According to WC, GaAlNSb [P6̄m2, no. 187] (remark: doubtful) has a density of states within about 0.2 eV of the Fermi level of 0.231 states/eV per atom.
At the DFT-r2SCAN level, YHg [Pm3̄m, no. 221] (remark: doubtful: the average over energy may be far from the value at the Fermi level itself, and can even change the other way) shows a density of states within about 0.2 eV of the Fermi level of 0.730 states/eV per atom.
According to DFT-PBEsol, ErNbO₄ [I4̄m2, no. 119] ((001) plane strained biaxially by +1.5%) has a density of states within about 0.2 eV of the Fermi level of 1.062 states/eV per atom, a spin polarisation near the Fermi level of -100 %, a largest spin moment on one atom of 2.854 μB, an energy relative to the unstrained cell of 5.362 meV/atom and a mean in-plane stress, positive in tension of 3.912 GPa.
At the DFT (LDA) level, Sc₄C₂Ge [R3m, no. 160] shows a density of states within about 0.2 eV of the Fermi level of 0.499 states/eV per atom.
At the DFT-PBE level, NiSn₄ [Ccce, no. 68] (remark: doubtful) shows a density of states within about 0.2 eV of the Fermi level of 0.388 states/eV per atom.
According to DFT-PBE, ordered IrSe₁.₅Te₀.₅ [P3m1, no. 156] has a density of states within about 0.2 eV of the Fermi level of 0.714 states/eV per atom.
According to r2SCAN+rVV10, Ru3NiSi4 [Pm] (-2.4% biaxial strain in the (100) plane) has a density of states within about 0.2 eV of the Fermi level of 0.353 states/eV per atom.
According to DFT-PBE, HfTaC₂ [P4/mmm, no. 123] has a density of states within about 0.2 eV of the Fermi level of 0.272 states/eV per atom, a shear modulus (Hill average) of 210.6 GPa, a Young's modulus (Hill average) of 506.0 GPa, an elastic constant C11 of 547.8 GPa, an elastic constant C12 of 179.6 GPa and an elastic constant C13 of 112.9 GPa. Measurements on HfTaC2 (alloy, Fm-3m) find a Young's modulus of 549 GPa (95.7% dense).
According to DFT-r2SCAN, CrCoNi₂B₄ [Pm, no. 6] ((001) plane strained biaxially by +0.75%) has a density of states within about 0.2 eV of the Fermi level of 0.447 states/eV per atom.
At the revPBE level, PtCu [Pm-3m] shows a density of states within about 0.2 eV of the Fermi level of 1.055 states/eV per atom and a mean Fermi velocity of 3.097 10⁵ m/s.
According to DFT-PBEsol, Ni₃Sn₂Sb₂ [C2/m, no. 12] (applied [010]–[100] shear of +1.5%) has a density of states within about 0.2 eV of the Fermi level of 0.432 states/eV per atom, an energy relative to the unstrained cell of 0.632 meV/atom and a shear stress of 0.762 GPa.
At the DFT-PBEsol level, AuPb2Sn2 [Ccc2] (+2% biaxial strain in the (001) plane, other dimensions held) shows a density of states within about 0.2 eV of the Fermi level of 0.533 states/eV per atom, an energy relative to the unstrained cell of 7.345 meV/atom and a mean in-plane stress, positive in tension of 2.041 GPa.
At the DFT-PBEsol level, MoCoNi2 [F-43m] shows a density of states within about 0.2 eV of the Fermi level of 1.173 states/eV per atom, a mean Fermi velocity of 1.810 10⁵ m/s, a spin polarisation near the Fermi level of 19.94 % and a largest spin moment on one atom of 0.692 μB.
According to DFT-PBEsol, Ni₃Cu₃Sb₂ [Pmm2, no. 25] has a density of states within about 0.2 eV of the Fermi level of 0.523 states/eV per atom.
According to DFT-r2SCAN, PdAuAgBi [R3̄m, no. 166] has a density of states within about 0.2 eV of the Fermi level of 0.300 states/eV per atom.
At the r2SCAN+rVV10 level, HfSeTe [P-6m2] (-0.5% biaxial strain in the (0001) plane) (remark: doubtful) shows a density of states within about 0.2 eV of the Fermi level of 0.242 states/eV per atom.
According to DFT-PBE, SnPtSe4 [P-3m1] has a density of states within about 0.2 eV of the Fermi level of 0.165 states/eV per atom.
At the DFT-PBE level, TaNbN2 [C2/m] shows a density of states within about 0.2 eV of the Fermi level of 0.190 states/eV per atom.
At the DFT-r2SCAN level, ordered Ge₀.₉Sn₀.₁ [R3m, no. 160] (remark: doubtful) shows a density of states within about 0.2 eV of the Fermi level of 0.025 states/eV per atom.
According to DFT-PBE, Hf2S [P63/mmc] (-0.8% biaxial strain in the (0001) plane) has a density of states within about 0.2 eV of the Fermi level of 0.432 states/eV per atom, an energy relative to the unstrained cell of 1.879 meV/atom and a mean in-plane stress, positive in tension of -1.851 GPa.
According to DFT (LDA), PbPd3Se4 [Pmmm] has a density of states within about 0.2 eV of the Fermi level of 0.417 states/eV per atom.
According to DFT-PBE, ordered TiW₀.₅Mo₀.₅Si₂ [Pm, no. 6] (+3% (001) biaxial strain, out-of-plane dimension fixed) has a density of states within about 0.2 eV of the Fermi level of 0.488 states/eV per atom, an energy relative to the unstrained cell of 31.34 meV/atom and a mean in-plane stress, positive in tension of 11.16 GPa.
According to DFT (LDA), Sn₄C₃Ge [P3m1, no. 156] (uniaxially strained by +0.75% along [0001]) has a density of states within about 0.2 eV of the Fermi level of 0.252 states/eV per atom.
At the DFT (LDA) level, SnReSe4 [P-3m1] (at 2 GPa) shows a density of states within about 0.2 eV of the Fermi level of 0.546 states/eV per atom, a spin polarisation near the Fermi level of 34.98 % and a largest spin moment on one atom of 0.667 μB.